First-principles data

Formula  Space group  Case  Theory  Remark  top zone-centre optical mode [cm⁻¹]  experiment
La₂O₅Se  Aem2, orthorhombic  -  HSE06+D3(BJ)  without LO-TO splitting  859  -
half-Heusler CuMgBi  F-43m  -  PET-OMat-S (machine-learned potential)  without LO-TO splitting  184  -
N₆Zn  P2₁/c, monoclinic  -  rVV10  without LO-TO splitting  2179  -
2H-Te₂W  -  -  r²SCAN+rVV10  without LO-TO splitting  246  -
CuInSSe  I2₁2₁2₁, orthorhombic  -2.25% uniaxial strain along [001], other dimensions held  DFT (PBEsol)  without LO-TO splitting  309  -
CsAgPo  P4/nmm  +1% biaxial strain in the (001) plane  CAM-B3LYP+SOC  without LO-TO splitting  80  -
B₂Ba₂O₆Sr  R3̄m, rhombohedral  -  DFT (r2SCAN)  without LO-TO splitting  1226  -
Hg4SSe3  R-3m  -  DFT (PBEsol)  without LO-TO splitting  184  -
Sc₂Te₃  C2/c, monoclinic  at 2 GPa  DFT (PBEsol)  without LO-TO splitting  261  -
AlAs₃GaIn  Pmm2, orthorhombic  -  DFT (r2SCAN)  without LO-TO splitting  365  -
HfNTa₂  P4/nmm, tetragonal  at 6 GPa  PET-OMat-S (machine-learned potential)  without LO-TO splitting  568  -
Al₃In₃NP₅  P3m1, trigonal  at 4.5 GPa  DFT (r2SCAN)  without LO-TO splitting  548  -
RhV₄  I4/m, tetragonal  on the lattice of Ta4Rh  SevenNet-l3i5 (machine-learned potential)  doubtful: it relaxed to a cell whose proportions differ from the given one's by over 8%; without LO-TO splitting  175  -
PdS₃Si  C2/m, monoclinic  -2.25% uniaxial strain along [010]  rVV10  without LO-TO splitting  548  -
AlMgS₄Sc  Imma, orthorhombic  -  PET-OMAD-S (machine-learned potential)  without LO-TO splitting  418  -
SbSO3F  P21/m  -  DFT (PBEsol)  without LO-TO splitting  955  -
SiTe₂  I4̄2d, tetragonal  -1.6% uniaxial strain along [001]  DFT (PBEsol)  without LO-TO splitting  376  -
CaO  -  -  r²SCAN+D4  without LO-TO splitting  288  highest zone-centre phonon = 295 cm⁻¹ (infrared dielectric response)
BeS₂Zn  P4̄m2, tetragonal  -1.5% biaxial strain in the (001) plane  DFT (PBEsol)  without LO-TO splitting  584  -
Al₂As₃Ga₂Sb  C2, monoclinic  -3% biaxial strain in the (001) plane  hybrid DFT (HSE06)  without LO-TO splitting  378  -
CaN₂Zr  R3̄m, rhombohedral  -  DFT (PBEsol)  without LO-TO splitting  603  -
S₄SeSn  P2/m, monoclinic  -  optB88-vdW  without LO-TO splitting  327  -
Al₂HfTi  P4/mmm, tetragonal  +3% shear strain between [001] and [110]  PET-MAD-S 1.6 (machine-learned potential)  without LO-TO splitting  329  -
Al₄In₃P₇  R3m, rhombohedral  +2.4% uniaxial strain along [1-100]  DFT (PBEsol)  without LO-TO splitting  457  -